{"formula": "CdZnO2", "sg": "Cmmm", "xc": "MACE-MPA-0 (machine-learned potential)", "mean atomic volume [Å³ per atom]": 15}
{"formula": "InMg₄Sb", "sg": "R3̄m", "case": "neutral N interstitial, relative to the pure elements, supercell of 24 atoms", "xc": "DFT-PBEsol", "formation energy [eV]": -0.3}
{"formula": "NiPtW", "sg": "Imm2", "xc": "PET-OMat-S (machine-learned potential)", "remark": "without LO-TO splitting", "maximum zone-center phonon frequency (no LO-TO splitting) [cm-1]": 220}
{"formula": "HfTe₂ (hafnium(IV) telluride)", "sg": "P3̄m1", "case": "freestanding sheet, layer count 3", "xc": "vdW-DF-cx", "electronic DOS in a window of about ±0.2 eV centered on the Fermi energy [states/eV per atom]": 0.283}
{"formula": "B3N2P", "sg": "Cm", "case": "neutral P-on-N antisite (site 4 of 4), 36-atom cell, from the pure elements", "xc": "DFT-PBEsol", "formation energy [eV]": 3.1}
{"formula": "Ge2BiSb3Te8", "sg": "Pm", "case": "neutral Te vacancy (site 8 of 8), 28-atom cell, from the pure elements", "xc": "LAK", "remark": "doubtful: it includes the strain energy of another functional's geometry", "formation energy [eV]": 1.0}
{"formula": "Ca2Mn3O8", "sg": "C2/m", "expt.": "ordered moment = 2.5 μB (for Mn, 4 K, neutron powder diffraction)", "xc": "hybrid DFT (HSE06)", "theoretical maximum gap around the Fermi energy [eV]": 3.422, "theoretical HOMO-LUMO gap [eV]": 3.422, "highest spin magnetic moment among all atomic sites [μB]": 2.979}
{"formula": "(112̄0)-oriented VTaC surface", "sg": "P3m1", "case": "slab thickness = 7.6 Å", "xc": "DFT (r2SCAN)", "electronic DOS in a window of about ±0.2 eV centered on the Fermi energy [states/eV per atom]": 0.692}
{"formula": "In₃Se₂S", "sg": "Cm", "case": "freestanding sheet, layer count 2", "xc": "PBE+D3(BJ)", "average distance from each atom to its closest neighbor [Å]": 2.594, "out-of-plane distance between the outermost atoms [Å]": 13.73, "mean interlayer spacing ⟨d⟩ [Å]": 8.273}
{"formula": "GeSi₁₁", "sg": "Pmm2", "xc": "rSCAN", "theoretical maximum gap around the Fermi energy [eV]": 0.739, "theoretical HOMO-LUMO gap [eV]": 0.739}
{"formula": "Ga₂NAs", "sg": "R3m", "case": "N-site C, sublattice concentration 1/7", "xc": "MACE-MPA-0 (machine-learned potential)", "energy of substitution [eV]": 1.6}
{"formula": "Ba₂N (dibarium nitride)", "sg": "R3̄m", "expt.": "volume = 35.03 Å³/atom (293 K, diffraction)", "xc": "rev-vdW-DF2", "mean atomic volume [Å³ per atom]": 36}
{"formula": "SnSi₂Ge₃", "sg": "P1", "case": "Sn-site Ga (site 2 of 2), sublattice concentration 1/4", "xc": "optB88-vdW", "remark": "doubtful: it includes the strain energy of another functional's geometry", "energy of substitution [eV]": -0.3}
{"formula": "ordered Ba₀.₅Sr₀.₅TiO₃", "sg": "P4mm", "expt.": "Ba0.5Sr0.5TiO3 (alloy, Pm-3m): optical gap = 3.05 eV (film, spin-coated at 5500 rpm on Si(100), annealed 850 C, reflectance Tauc plot)", "xc": "B3LYP", "theoretical band gap [eV]": 3.6}
{"formula": "Na₂S (disodium sulfide)", "sg": "Fm3̄m", "case": "(110) surface plane, slab thickness = 6.8 Å", "xc": "MACE-MPA-0+D3(BJ) (machine-learned potential)", "γ_surf [J m-2]": 0.6}
{"formula": "(110)-oriented HfGeTe₄ surface", "sg": "Cmc2₁", "case": "slab thickness = 7.7 Å", "xc": "HSE06@PBE", "theoretical direct band gap [eV]": 1.228}
{"formula": "(001)-oriented MoW₂ surface", "sg": "Fmmm", "case": "slab thickness = 6.7 Å", "xc": "DFT (LDA)", "WF [eV]": 4.9}
{"formula": "MoWTaP₃", "sg": "P3m1", "case": "P-site C (next to 3 Ta and 3 W), sublattice concentration 1/12", "xc": "SevenNet-l3i5 (machine-learned potential)", "energy of substitution [eV]": 2.2}
{"formula": "ZnGeN₂ (zinc germanium dinitride)", "sg": "R3̄m", "expt.": "ZnGeN2 (Pna21): volume = 11.40 Å³/atom (diffraction)", "xc": "PET-MAD-S 1.6 (machine-learned potential)", "mean atomic volume [Å³ per atom]": 9}
{"formula": "GaAlAsBi", "sg": "R3m", "case": "(11-20) surface, 6.3 Å film", "xc": "PBE+D4", "remark": "doubtful: it includes the strain energy of another functional's geometry", "γ_surf [J m-2]": 0.6}
{"formula": "(112̄0)-oriented CrZrCN surface", "sg": "P3m1", "case": "slab thickness = 9.1 Å", "xc": "DFT-PBEsol", "γ_surf [J m-2]": 1.3}
{"formula": "WO₃ (tungstic oxide)", "sg": "P4/nmm", "case": "W-site Ta, biaxial ε∥ = -1% on (001), doping level 1/8", "xc": "DFT-PBEsol", "energy of substitution [eV]": -0.4}
{"formula": "GeSiN₂O", "sg": "Cm", "xc": "hybrid DFT (HSE06)", "theoretical maximum gap around the Fermi energy [eV]": 5.208, "theoretical HOMO-LUMO gap [eV]": 5.208}
{"formula": "AuInSb₂", "sg": "R3m", "case": "In-site Mg, sublattice concentration 1/7", "xc": "DFT (LDA)", "remark": "doubtful: it includes the strain energy of another functional's geometry", "energy of substitution [eV]": 0.2}
{"formula": "ordered SnS₀.₅Se₁.₅", "sg": "C2/m", "case": "freestanding sheet, 1-layer", "xc": "PBE+D3(BJ)", "energy of cleavage [J m-2]": 0.3}
{"formula": "(110)-oriented B2 AuMg surface", "case": "slab thickness = 9.2 Å", "xc": "DFT-PBE", "remark": "doubtful", "electronic DOS in a window of about ±0.2 eV centered on the Fermi energy [states/eV per atom]": 0.369}
{"formula": "CoMnLi₂As₂", "sg": "P4̄m2", "xc": "PET-OMat-S (machine-learned potential)", "frequency of the lowest Γ-point optical mode (negative values denote imaginary frequencies) [cm-1]": 117.8}
{"formula": "(112̄0)-oriented β-copper monochloride surface", "case": "slab thickness = 7.7 Å", "xc": "DFT (LDA)", "EA [eV]": 4.0}
{"formula": "AgCo", "case": "(112̄0)-cut slab, approximately 8 Å thick, {110} in cubic notation, with ruthenium replacing the outermost silver", "xc": "DFT-PBE", "average distance from each atom to its closest neighbor [Å]": 2.509, "out-of-plane distance between the outermost atoms [Å]": 6.722, "shortest interatomic distance between a substituted site and the remainder of the film [Å]": 2.648}
{"formula": "(100)-oriented Mo₂WNa₃O₆ surface", "sg": "C2/m", "case": "slab thickness = 15.2 Å", "xc": "DFT-PBE", "WF [eV]": 3.1}
{"formula": "MnP-type NiSi", "sg": "Pnma", "expt.": "formation enthalpy = -85.9 kJ/mol", "xc": "SCAN", "remark": "doubtful: it includes the strain energy of another functional's geometry", "ΔHf [eV atom⁻¹]": -0.5}
{"formula": "(101̄0)-oriented Zn₂MgCd₃O₆ surface", "sg": "P31m", "case": "slab thickness = 15.2 Å", "xc": "DFT-PBEsol", "ionization potential (IP) [eV]": 5.8}